NbMo2TiS8 (P3m1, no. 156), -3% strain along the [1-100] axis, no transverse cell relaxation by optB88-vdW -> near-Fermi-level density of states (DOS, window half-width ≈ 0.4 eV) 0.276 states/eV per atom, energy relative to the unstrained structure 10.15 meV atom⁻¹, tension-positive uniaxial stress -5.978 GPa
Au3InO2 (Pmma, no. 51), uniaxial strain ε = +0.75% along [001] by DFT (r2SCAN) -> near-Fermi-level density of states (DOS, window half-width ≈ 0.4 eV) 0.159 states/eV per atom, energy relative to the unstrained structure -0.006 meV atom⁻¹, tension-positive uniaxial stress 0.118 GPa
AlInMn4B4 (Cmmm, no. 65), without spin polarization by WC -> near-Fermi-level density of states (DOS, window half-width ≈ 0.4 eV) 0.695 states/eV per atom
NbSi6C7 (R3m, no. 160), lattice parameters set to GeSi6C7 values by DFT (PBEsol) -> near-Fermi-level density of states (DOS, window half-width ≈ 0.4 eV) 0.169 states/eV per atom
spinel Cr2CuSe4, uniaxial strain ε = +0.8% along [001] by DFT (PBE) -> near-Fermi-level density of states (DOS, window half-width ≈ 0.4 eV) 0.329 states/eV per atom, spin polarisation of the electronic states near the Fermi level 62.66 %, largest local spin magnetic moment μ_spin 2.982 μ_B; vs experiment: unstrained Cr2CuSe4 (Fd-3m): ordered moment 2.64 μB (single crystal, for Cr, polarized neutron diffraction)
Nb2SSe3 (P-6m2) by PBE+D3(BJ) (remark: doubtful) -> near-Fermi-level density of states (DOS, window half-width ≈ 0.4 eV) 0.714 states/eV per atom
VMo2WO8 (Pmm2, no. 25) by rev-vdW-DF2 (remark: doubtful) -> near-Fermi-level density of states (DOS, window half-width ≈ 0.4 eV) 0.171 states/eV per atom
VMo2WSe8 (P-6m2, no. 187), biaxially strained by +1.5% in the (0001) plane by DFT (PBE) -> near-Fermi-level density of states (DOS, window half-width ≈ 0.4 eV) 0.148 states/eV per atom, spin polarisation of the electronic states near the Fermi level -28.22 %, largest local spin magnetic moment μ_spin 1.160 μ_B
Ni2Co2RuSi10 (R3m, no. 160), at 4.5 GPa by SCAN -> near-Fermi-level density of states (DOS, window half-width ≈ 0.4 eV) 0.250 states/eV per atom
Pb3La5 (P63/mcm, no. 193) by DFT (PBEsol) -> near-Fermi-level density of states (DOS, window half-width ≈ 0.4 eV) 1.063 states/eV per atom
VMgPCl (P4/mmm, no. 123) by DFT (PBEsol) (remark: doubtful) -> near-Fermi-level density of states (DOS, window half-width ≈ 0.4 eV) 0.709 states/eV per atom
CoTl3 (P42/mnm) by DFT (PBE) -> near-Fermi-level density of states (DOS, window half-width ≈ 0.4 eV) 0.552 states/eV per atom, spin polarisation of the electronic states near the Fermi level -4.37 %, largest local spin magnetic moment μ_spin 0.992 μ_B
WTaSe4 (C2/m, no. 12) by optB88-vdW (remark: doubtful) -> near-Fermi-level density of states (DOS, window half-width ≈ 0.4 eV) 0.456 states/eV per atom
SnSi5C3Ge3 (P3m1, no. 156) by DFT (PBEsol) (remark: doubtful) -> near-Fermi-level density of states (DOS, window half-width ≈ 0.4 eV) 0.277 states/eV per atom
W4CoAl7 (Imm2) by DFT (PBE) -> near-Fermi-level density of states (DOS, window half-width ≈ 0.4 eV) 0.641 states/eV per atom
PtZrPb3O7 (I4mm, no. 107) by DFT (PBE) (remark: doubtful) -> near-Fermi-level density of states (DOS, window half-width ≈ 0.4 eV) 0.128 states/eV per atom